Within GGA-PBEsol, In₆Se₇ (P2₁/m, no. 11) (at 1 GPa) is found to have a volume per atom of 24.7 Å3/atom. Measurements on In6Se7 (P21) at ambient pressure find a volume of 25.55 Å³/atom (diffraction).

zinc-blende AlAs (F-43m) (-1% biaxial strain in the (001) plane) was studied in CHGNet 0.3.0 (machine-learned potential), where its volume per atom equals 23.4 Å3/atom. As measured, unstrained AlAs (F-43m) has a volume of 22.67 Å³/atom (diffraction).

quartz (silica) (P3₂21, no. 154) (-0.5% biaxial strain in the (0001) plane) was studied in non-SCC DFTB (tight binding), where its total energy per atom referenced to zero strain equals 0.147 meV/atom and its avg. in-plane stress (+ = tension) equals -0.387 GPa.

Na₃LiNb₄O₁₂ (C2, no. 5) (+1.5% biaxial strain in the (001) plane) was studied in PET-MAD-S 1.6 (machine-learned potential), where its total energy per atom referenced to zero strain equals 4.575 meV/atom and its avg. in-plane stress (+ = tension) equals 3.616 GPa.

Within PBE+U, CsCoFeF6 (C2/c) is found to have a volume per atom of 16.5 Å3/atom.

A sheet of zirconium disulfide was studied in GGA-PBEsol, where its lowest optical-branch frequency at the BZ center (negative for an imaginary mode) equals 158.1 cm-1.

Within GGA-PBE, CuPt-ordered In₂PAs (-1.5% biaxial strain in the (0001) plane) is found to have a volume per atom of 27.2 Å3/atom.

GeSi2N4 (I-42d) was studied in GGA-PBE, where its calculated band gap Eg equals 3.08 eV.

SnGe (C2/m, no. 12) (+2.25% biaxial strain in the (001) plane) was studied in PET-OMAD-S (machine-learned potential), where its volume per atom equals 23.1 Å3/atom.

Within WC, In₂MoO₆ (P-31m, no. 162) (remark: doubtful: it includes the strain energy of another functional's geometry) is found to have an E_form of -1.68 eV atom⁻¹.

ScNaH₂F₂ (R3m, no. 160) was studied in LDA (remark: doubtful: it includes the strain energy of another functional's geometry), where its E_form equals -2.06 eV atom⁻¹.

Within GGA-PBE, GaAlN₂ (Cm, no. 8) (-1.2% biaxial strain in the (001) plane) is found to have a unit cell dimension a of 11.51 angstrom, a length of lattice vector b of 3.134 angstrom, a c-axis lattice parameter of 7.577 angstrom, a calculated density of 4.700 g/cm3, a mean nearest-neighbour distance of 1.914 angstrom and a shortest N–X distance (X in the first shell) of 1.894 angstrom.

Mn₂SnS₄ (Cmmm, no. 65) (+2.4% biaxial strain in the (001) plane) was studied in PET-OMat-S (machine-learned potential), where its total energy per atom referenced to zero strain equals 6.464 meV/atom and its avg. in-plane stress (+ = tension) equals 2.071 GPa.

NdAuAl (P6₃/mmc, no. 194) was studied in GGA-PBEsol, where its magnetic moment per atom equals 1.13 μ_B/atom.

Cd5PbSe6 (P-3m1) was studied in PET-OMAD-S (machine-learned potential), where its lowest optical-branch frequency at the BZ center (negative for an imaginary mode) equals 28.70 cm-1.

GaSiTaO6 (P42nm) (at 7.5 GPa) was studied in TPSS, where its hole eff. mass (directional harmonic avg.) equals 1.631 m_e.

Within GFN1-xTB (tight binding), WSi₄C₅ (R3m, no. 160) is found to have a volume per atom of 11.8 Å3/atom.

simple cubic Ge (Pm-3m) was studied in PBE+rVV10L, where its bulk elastic modulus equals 72 GPa. Experiment gives Ge (diamond, Fd-3m) a bulk modulus of 74.9 GPa (0 K).

PdSe2 (Pa-3) (-1.5% biaxial strain in the (111) plane) was studied in MACE-MPA-0 (machine-learned potential), where its volume per atom equals 20.1 Å3/atom. In experiments on unstrained PdSe2 (Pbca), the volume is 21.20 Å³/atom (diffraction).

BST50 (R3m, no. 160) was studied in GGA-PBEsol, where its volume per atom equals 12.4 Å3/atom.

Within LDA, B2 YRh (at 8 GPa) is found to have a volume per atom of 17.9 Å3/atom. Experimentally, YRh (Pm-3m) at ambient pressure has a volume of 19.77 Å³/atom (diffraction).

Within r²SCAN, ScAlN₂ (P3m1, no. 156) (at 5 GPa) (remark: without LO-TO splitting) is found to have a highest-frequency Γ mode without LO–TO splitting of 703 cm-1.

SnSiS₄ (I-4, no. 82) (on the lattice of SnGeS4) was studied in GGA-PBEsol, where its CBM effective mass equals 0.43 m_e.

WMoS₃Se (Cm, no. 8) was studied in r2SCAN+rVV10, where its calculated band gap Eg equals 0.83 eV.